- AgCaMgSr (#6): PET-MAD-S 1.6 (machine-learned potential) cell volume per atom 33 Å³/atom
- Al2MgSiZn (#107): r2SCAN near-Fermi-level density of states (DOS, window half-width ≈ 0.2 eV) 0.291 states/eV per atom
- HgMgMn2Te4 (#160): HSE06 (remark: not the ground state) theoretical density 5.200 g/cm³, average nearest-neighbor distance ⟨dNN⟩ 2.789 Å, lattice parameter a 4.580 Å, cell parameter along the c axis 44.56 Å, average of the 4 shortest interatomic distances from the Mn site 2.783 Å
- C10H10O4S2 (#2): LDA calculated band gap 2.6 eV
- F6Mn2Sn (#162): HSE06 theoretical density 4.127 g/cm³, average nearest-neighbor distance ⟨dNN⟩ 2.163 Å, lattice parameter a 5.598 Å, cell parameter along the c axis 5.078 Å, average of the 6 shortest interatomic distances from the Sn site 2.437 Å
- MnPdS2 (#166): LDA mL (most magnetic element) 0.011 μ_B
- lutetium tantalate (#36), +2% uniaxial strain along [001]: PET-MAD-S 1.6+D3(BJ) (machine-learned potential) cell volume per atom 13 Å³/atom; vs measured: unstrained LuTaO4 (P2/c): volume 11.92 Å³/atom (diffraction)
- Ca3Sc3Ge2TaO14 (P321): PBEsol E_form -3.0 eV per atom
- CdF6Si (#148): WC bulk modulus B 25 GPa
- FPoRb3 (#221): LDA bulk modulus B 25 GPa
- CrF6Rh (#163), on the lattice of CuRhF6: HSE06 maximum site-projected spin moment 2.858 μ_B
- CNNbV (#12), at 3 GPa: r2SCAN longest Nb–X distance (X = first-shell neighbor) 2.211 Å, change in cell volume -1.001 %
- Al2Ru3Ti2W (#99): r2SCAN theoretical density 9.222 g/cm³, average nearest-neighbor distance ⟨dNN⟩ 2.599 Å, lattice parameter a 3.031 Å, cell parameter along the c axis 12.48 Å, average first-shell bond length around the Al site 2.762 Å
- magnesium silicon nitride (#8): vdW-DF-cx calculated band gap 2.5 eV; vs measured: MgSiN2 (wurtzite-type superstructure, orthorhombic, Pna21): band gap 5.6 eV (powder, X-ray absorption and emission spectroscopy)
- cobalt phosphoselenide (#14), +2.4% biaxial strain in the (100) plane: PET-OMat-S (machine-learned potential) cell volume per atom 16 Å³/atom
- C3Ti2W2 (#160): PBEsol calculated band gap 0.0 eV
- As2CdFr2Zn (#187), +1.5% biaxial strain in the (0001) plane: r2SCAN cell volume per atom 35 Å³/atom
- BiO6Sr2Ta (#12): SCAN E_form -2.8 eV per atom
- lithium barium orthosilicate (#121): r2SCAN energy at which optical absorption first reaches 10 per micrometre 6.671 eV, optical reflectivity at a wavelength of 589 nm 7.541 %, n at 589 nm 1.757, 589 nm extinction coefficient 0.000, n at 193 nm 2.173, 193 nm extinction coefficient 0.078
- Cu3O5Sr2 (#65), -0.8% uniaxial strain along [100]: HSE06 calculated band gap 0.0 eV
- ClFNa (#139), -1.6% biaxial strain in the (110) plane: HSE06 (remark: doubtful: the cell may not be fully relaxed) calculated direct gap Eg,dir 3.902 eV
- CoFeNi2 (#44): PBEsol theoretical density 9.131 g/cm³, average nearest-neighbor distance ⟨dNN⟩ 2.452 Å, lattice parameter a 2.470 Å, cell parameter along the b axis 8.039 Å, cell parameter along the c axis 4.253 Å, average of the 12 shortest interatomic distances from the Fe site 2.464 Å
- C6H4ClNO (#4), -2% biaxial strain in the (100) plane: HSE06+D3(BJ) calculated band gap 2.0 eV
- InMgRu (#38), -3.6% biaxial strain in the (001) plane: HSE06 cell volume per atom 16 Å³/atom
- Ni5Si2 (#15): PBEsol (remark: doubtful: it relaxed to a cell whose proportions differ from the given one's by over 8%) E_form -0.5 eV per atom; vs measured: Ni5Si2 (P321): formation enthalpy -302 kJ/mol (298 K)
- Co2F6Pb (#162): WC maximum site-projected spin moment 2.674 μ_B
- Pd3S3SeTe2 (#156), on the lattice of Pt3SeS3Te2: HSE06+D3(BJ) calculated band gap 0.0 eV
- AgAlSe4Zr (#82): HSE06 theoretical density 4.479 g/cm³, average nearest-neighbor distance ⟨dNN⟩ 2.454 Å, lattice parameter a 6.046 Å, cell parameter along the c axis 10.99 Å, average of the 4 shortest interatomic distances from the Zr site 2.541 Å
- LaN2OTa (#69): HSE03 calculated band gap 1.4 eV; vs measured: LaN2OTa (monoclinic perovskite, C2/m): band gap 1.95 eV (powder, UV-vis diffuse reflectance)
- Ag2La4MgZn (#166): PBEsol bulk modulus B 50 GPa
- Al2BaGa2O7 (#176), at 6 GPa: r²SCAN+rVV10+SOC directionally averaged hole effective mass (harmonic mean) 2.159 m_e
- arsenopyrite-type iridium pernitride, -0.5% uniaxial strain along [010]: PET-OMat-S (machine-learned potential) E_strained − E_unstrained 0.655 meV per atom, σ_uniaxial (tensile > 0) -4.371 GPa